cubic perovskite BaNbO3 (space group Pm-3m) (+1% biaxial strain in the (111) plane) was studied in PBEsol, where its atomic volume equals 13.7 Å³/atom. In the lab, unstrained BaNbO3 (Pm-3m) shows a volume of 13.18 Å³/atom (diffraction).

Ca3Al3Sn2VO14 (space group P321, trigonal) was studied in optB88-vdW (remark: doubtful: it includes the strain energy of another functional's geometry), where its ΔH_f equals -2.76 eV/atom.

Within r2SCAN+D3(BJ), In2Ga4SeS5 (space group Cm) (+5.4% shear strain between [010] and [100]) is found to have a harmonic average of the effective mass of holes over crystal directions of 0.398 m₀, a ΔE vs. the undeformed cell of 3.667 meV/atom and a shearing stress of 0.913 GPa.

Within r2SCAN+D3(BJ), Cs4Rb4ZnHgBi4 (space group C2/m) is found to have an average electron effective mass of 0.25 m₀.

Within r2SCAN+rVV10, C18H12Cl4 (space group P-1, triclinic) (remark: doubtful) is found to have a harmonic average of the effective mass of holes over crystal directions of 0.679 m₀.

Within r2SCAN, FeB-type hafnium monosilicide is found to have a ΔH_f of -0.85 eV/atom. Experimentally, it has a formation enthalpy of -142 kJ/mol (298 K).

Within SG4, ordered Ca4Mg2.5Zn0.5 (space group Cmmm, orthorhombic) (at 2 GPa) is found to have an average DOS within approximately ±0.4 eV of the Fermi level of 0.794 states/eV per atom.

Within LDA, ordered Ta0.25Nb1.75N (space group P3m1, trigonal) is found to have an average DOS within approximately ±0.4 eV of the Fermi level of 0.437 states/eV per atom.

Hf3Co3GeSi2 (space group P-6, hexagonal) was studied in PET-OMat-S (machine-learned potential), where its ΔH_f equals -0.74 eV/atom.

Within SevenNet-0 (machine-learned potential), Ca2Rh3Zn (space group R-3m) is found to have an atomic volume of 18.4 Å³/atom.

dithallium selenide (Tl2Se) (space group P-3m1, trigonal) was studied in LDA (remark: doubtful: it relaxed to a cell whose proportions differ from the given one's by over 8%), where its Hill shear modulus equals 11.90 GPa, its Young's modulus (Voigt–Reuss–Hill average) equals 31.28 GPa, its C11 equals 51.23 GPa, its C12 equals 13.66 GPa, its C13 equals 25.68 GPa and its C33 equals 27.61 GPa.

ZrCrAs (space group Pnma) (on the lattice of ZrCrP) was studied in r2SCAN, where its net magnetization equals 0.00 μB/atom.

Al6C3N2 (space group R-3m, rhombohedral) (+1% uniaxial strain along [1-100], other dimensions held) was studied in GAM, where its ΔE vs. the undeformed cell equals 0.820 meV/atom and its uniaxial stress (+ tensile, − compressive) equals 2.666 GPa.

PtCuGaCd (space group F-43m, cubic) was studied in r2SCAN, where its crystal density equals 11.90 g/cm³, its nearest-neighbor distance averaged over all atoms equals 2.713 angstrom, its a-axis lattice constant equals 6.266 angstrom and its mean distance d_avg of the 8 nearest atoms from the Cd site equals 2.713 angstrom.

C8H8N4O2 (space group P2_1/c, monoclinic) (at 0.5 GPa) was studied in HSE06+D3, where its a-axis lattice constant equals 6.547 angstrom, its cell parameter along the b axis equals 3.889 angstrom, its c-axis lattice parameter equals 15.16 angstrom, its crystal density equals 1.681 g/cm³, its nearest-neighbor distance averaged over all atoms equals 1.135 angstrom and its smallest first-neighbour distance of hydrogen equals 1.006 angstrom.

Within r2SCAN, CaMgCo2Si2 (space group P-3m1) is found to have an a-axis lattice constant of 4.036 angstrom, a c-axis lattice parameter of 6.843 angstrom, a crystal density of 4.102 g/cm³, a nearest-neighbor distance averaged over all atoms of 2.481 angstrom, a smallest first-neighbour distance of magnesium of 2.510 angstrom and a longest Mg–neighbour distance in the first coordination sphere of 2.711 angstrom.

Within rev-vdW-DF2, vanadium(IV) telluride (VTe2) (space group P6_3mc, hexagonal) (at 2 GPa) (remark: doubtful) is found to have a max. atomic spin moment m_s of 0.631 μ_B, a magnetocrystalline anisotropy K per atom (K > 0 for an easy axis) of -0.128 meV/atom and a MAE density (easy axis if positive) of -0.863 MJ/m³.

Within PBEsol, rutile manganese(IV) oxide is found to have an atomic volume of 9.0 Å³/atom. In experiments on MnO2 (P42/mnm), the volume is 9.25 Å³/atom (diffraction).

Within HSE06, SnCd3SSe3 (space group I4mm, tetragonal) is found to have a calculated energy band gap of 0.00 eV.

Within PET-OMat-S (machine-learned potential), Nb3Au (space group Pm-3n) (-0.75% uniaxial strain along [001]) is found to have an atomic volume of 18.0 Å³/atom. Experimentally, unstrained Nb3Au (Pm-3n) has a volume of 17.73 Å³/atom (diffraction).

Within evGW0@PBEsol, C6HI2N3O6 (space group C2) (at 1.5 GPa) is found to have a calculated energy band gap of 4.19 eV.

Within PBEsol, RbK2Cu3Sb2 (space group R-3m) is found to have a min. optical phonon freq. at Γ (imag. as negative) of -38.36 cm-1.

ordered Mg0.5Cd0.25Zn0.25Se (space group I-42m, tetragonal) was studied in LDA, where its average electron effective mass equals 0.13 m₀.

Be2Zn3Se3Te2 (space group R3m, rhombohedral) was studied in evGW@r2SCAN, where its calculated energy band gap equals 2.49 eV.